Task: estimate the PET-OMat-S (machine-learned potential) result for Hf3Ti4N7 (Immm) (remark: without LO-TO splitting).
Answer: maximum zone-center phonon frequency (no LO-TO splitting) 568 cm-1

Q: What does MACE-MPA-0 (machine-learned potential) give for pyrochlore La2Ti2O7 (remark: without LO-TO splitting)?
A: The maximum zone-center phonon frequency (no LO-TO splitting) is 680 cm-1.

Task: estimate the r2SCAN meta-GGA result for ordered CdSe0.5Te0.5 (P3m1, no. 156) (-1.5% biaxial strain in the (0001) plane) (remark: without LO-TO splitting).
Answer: maximum zone-center phonon frequency (no LO-TO splitting) 176 cm-1

Task: estimate the SevenNet-0 (machine-learned potential) result for Hf2CoCu (P4/mmm) (remark: without LO-TO splitting).
Answer: maximum zone-center phonon frequency (no LO-TO splitting) 146 cm-1

Q: What does PBE+D3(BJ)-ATM give for SnZrO3 (R3m, no. 160) (+0.5% biaxial strain in the (0001) plane) (remark: without LO-TO splitting)?
A: The maximum zone-center phonon frequency (no LO-TO splitting) is 562 cm-1.

Task: estimate the MACE-MPA-0+D3(BJ) (machine-learned potential) result for Sc4HfZrO10 (Amm2, no. 38) (remark: without LO-TO splitting).
Answer: maximum zone-center phonon frequency (no LO-TO splitting) 727 cm-1

Task: estimate the PET-OMat-S (machine-learned potential) result for Mo2ZrCN2 (I4/mmm, no. 139) (remark: without LO-TO splitting).
Answer: maximum zone-center phonon frequency (no LO-TO splitting) 689 cm-1

Q: What does DFT (PBEsol) give for Cu2GaAlO4 (P2/m, no. 10) (on the lattice of Cu2InAlO4) (remark: without LO-TO splitting)?
A: The maximum zone-center phonon frequency (no LO-TO splitting) is 656 cm-1.

Q: What does PET-OMAD-S (machine-learned potential) give for ordered TiSi0.5Ge0.5 (Pmmm, no. 47) (remark: without LO-TO splitting)?
A: The maximum zone-center phonon frequency (no LO-TO splitting) is 362 cm-1.

Task: estimate the DFT-LDA result for a 2D sheet of BN (+2% biaxial strain in its plane) (remark: without LO-TO splitting).
Answer: maximum zone-center phonon frequency (no LO-TO splitting) 1287 cm-1

Task: estimate the DFT (PBE) result for ordered Mg0.5Zn0.5O (Cmmm, no. 65) (remark: without LO-TO splitting).
Answer: maximum zone-center phonon frequency (no LO-TO splitting) 570 cm-1

Task: estimate the revPBE result for wurtzite GaAs (P63mc, no. 186) (-2.25% uniaxial strain along [11-20]) (remark: without LO-TO splitting).
Answer: maximum zone-center phonon frequency (no LO-TO splitting) 255 cm-1
Experimentally, GaAs (P63mc) has a highest zone-centre phonon of 267 cm⁻¹ (nanostructure, Raman scattering at room temperature).

Q: What does DFT (PBEsol) give for KScTi2O6 (P4/mmm) (remark: without LO-TO splitting)?
A: The maximum zone-center phonon frequency (no LO-TO splitting) is 839 cm-1.

Task: estimate the MACE-MPA-0 (machine-learned potential) result for Nb4AlN5 (R-3m, no. 166) (remark: without LO-TO splitting).
Answer: maximum zone-center phonon frequency (no LO-TO splitting) 680 cm-1

Task: estimate the SevenNet-l3i5 (machine-learned potential) result for NbZn2 (Fd-3m, no. 227) (remark: without LO-TO splitting).
Answer: maximum zone-center phonon frequency (no LO-TO splitting) 340 cm-1

Q: What does r2SCAN meta-GGA give for delafossite AgInO2 (R-3m) (remark: without LO-TO splitting)?
A: The maximum zone-center phonon frequency (no LO-TO splitting) is 610 cm-1.
As measured, it has a highest zone-centre phonon of 614 cm⁻¹ (3-layer polytype, powder, Raman).

Q: What does DFT-LDA give for CdCu3S4 (P3m1, no. 156) (remark: without LO-TO splitting)?
A: The maximum zone-center phonon frequency (no LO-TO splitting) is 355 cm-1.

Task: estimate the DFT (PBE) result for InGaAsSb (R3m, no. 160) (+3.6% biaxial strain in the (0001) plane, other dimensions held) (remark: without LO-TO splitting).
Answer: maximum zone-center phonon frequency (no LO-TO splitting) 192 cm-1

Q: What does DFT (PBEsol) give for ordered SnS0.5Se0.5 (Pmm2, no. 25) (-0.5% uniaxial strain along [010]) (remark: without LO-TO splitting)?
A: The maximum zone-center phonon frequency (no LO-TO splitting) is 106 cm-1.

Task: estimate the PET-MAD-S 1.6 (machine-learned potential) result for L12 TiAl3 (Pm-3m, no. 221) (remark: without LO-TO splitting).
Answer: maximum zone-center phonon frequency (no LO-TO splitting) 363 cm-1

Task: estimate the DFT-LDA result for ScIn3O6 (R3, no. 146) (remark: without LO-TO splitting).
Answer: maximum zone-center phonon frequency (no LO-TO splitting) 622 cm-1

Q: What does MACE-MPA-0 (machine-learned potential) give for Mg2AsI (R3m, no. 160) (remark: without LO-TO splitting)?
A: The maximum zone-center phonon frequency (no LO-TO splitting) is 328 cm-1.

Q: What does DFT (PBEsol) give for CuO (P42/mmc, no. 131) (remark: without LO-TO splitting)?
A: The maximum zone-center phonon frequency (no LO-TO splitting) is 542 cm-1.
Experimentally, CuO (monoclinic tenorite, C2/c) has a highest zone-centre phonon of 633.5 cm⁻¹ (powder, in situ Raman).

Q: What does r2SCAN+D3(BJ) give for MoSeTe (P-6m2) (remark: without LO-TO splitting)?
A: The maximum zone-center phonon frequency (no LO-TO splitting) is 342 cm-1.

Task: estimate the DFT (PBEsol) result for ScTaO4 (Pc) (at 12 GPa) (remark: without LO-TO splitting).
Answer: maximum zone-center phonon frequency (no LO-TO splitting) 817 cm-1

Q: What does r2SCAN meta-GGA give for Ga2NbSbO8 (Cm, no. 8) (remark: without LO-TO splitting)?
A: The maximum zone-center phonon frequency (no LO-TO splitting) is 924 cm-1.

Q: What does MACE-MPA-0 (machine-learned potential) give for TiMoN2 (P-3m1, no. 164) (remark: without LO-TO splitting)?
A: The maximum zone-center phonon frequency (no LO-TO splitting) is 547 cm-1.

Task: estimate the SevenNet-l3i5 (machine-learned potential) result for δ-TiH2 (Fm-3m, no. 225) (remark: without LO-TO splitting).
Answer: maximum zone-center phonon frequency (no LO-TO splitting) 1257 cm-1

Task: estimate the PET-OMat-S (machine-learned potential) result for ordered Ta0.2Nb0.8C (P-6m2, no. 187) (remark: without LO-TO splitting).
Answer: maximum zone-center phonon frequency (no LO-TO splitting) 635 cm-1

Task: estimate the DFT (PBEsol) result for Pb2HfTiO6 (Amm2) (remark: without LO-TO splitting).
Answer: maximum zone-center phonon frequency (no LO-TO splitting) 792 cm-1

Task: estimate the DFT (PBEsol) result for SrB6 (Pm-3m) (remark: doubtful: differences from other cells or methods may come from unequal k-meshes, smearings or other settings; without LO-TO splitting).
Answer: maximum zone-center phonon frequency (no LO-TO splitting) 1224 cm-1

Task: estimate the DFT (PBE) result for Sc2AlN3 (Immm, no. 71) (remark: without LO-TO splitting).
Answer: maximum zone-center phonon frequency (no LO-TO splitting) 611 cm-1